Calculated properties

monoclinic InGa3Se4Te2 (space group Cm) | DFT (r2SCAN) | average electron effective mass 0.16 m_0
trigonal TaSiAs (space group P3112) | mBEEF (remark: doubtful: the average over energy may be far from the value at the Fermi level itself, and can even change the other way) | density of electronic states g(E) within roughly 0.2 eV on either side of the Fermi level 0.428 states/eV per atom
monoclinic Na2SO3 (space group P21/c) | SevenNet-0 (machine-learned potential) | V/N 14 Å3/atom; vs experiment: Na2SO3 (P-3): volume 13.10 Å³/atom (diffraction)
monoclinic La2TaNbO8 (space group C2), (100) in-plane biaxial strain of -0.8% | hybrid DFT (HSE06) | theoretical band gap E_g 5.4 eV
trigonal CaPb2S3 (space group P-3m1) | DFT (r2SCAN) | θ_D from the mean sound velocity 268.3 K
Al3NbMo4 (space group P4/mmm), -0.5% biaxial strain in the (100) plane | DFT (PBEsol) | density of electronic states g(E) within roughly 0.2 eV on either side of the Fermi level 0.622 states/eV per atom | strain-induced change in total energy 1.140 meV/atom | mean in-plane stress σ_∥ (positive = tensile) -2.120 GPa
rhombohedral Ru2Co4Ni (space group R3m) | MACE-MPA-0 (machine-learned potential) | formation energy 0.2 eV atom⁻¹
tetragonal Li3TaSe4 (space group I-42m) | DFT (LDA) | theoretical minimum direct band gap 2.482 eV
rhombohedral AsNi2GaO6 (space group R3), fixed SbNi2GaO6 cell | DFT (PBEsol) | Hill-averaged shear modulus G_H 56.41 GPa | Hill-averaged Young's modulus 148.8 GPa | C11 256.2 GPa | C12 109.9 GPa | C13 70.82 GPa | C33 223.2 GPa
infinite-layer SrCuO2, (100) in-plane biaxial strain of -1.2% | DFT (PBEsol) | density of electronic states g(E) within roughly 0.2 eV on either side of the Fermi level 0.177 states/eV per atom | mean Fermi speed 6.761 10⁵ m/s | strain-induced change in total energy 2.605 meV/atom | mean in-plane stress σ_∥ (positive = tensile) -2.740 GPa
trigonal SiSe2 (space group P-3m1) | PET-MAD-S 1.6+D3(BJ) (machine-learned potential) | V/N 21 Å3/atom; vs experiment: SiSe2 (Ibam): volume 28.25 Å³/atom (diffraction)
Zr3Ni4Ge2Si2 (space group Immm) | DFT (r2SCAN) | length of lattice vector a 3.872 Å | unit-cell parameter b 6.433 Å | unit-cell edge length c 12.83 Å | ρ_calc 7.377 g/cm^3 | ⟨d_NN⟩ 2.472 Å | minimum first-shell coordination distance d_min of Si 2.355 Å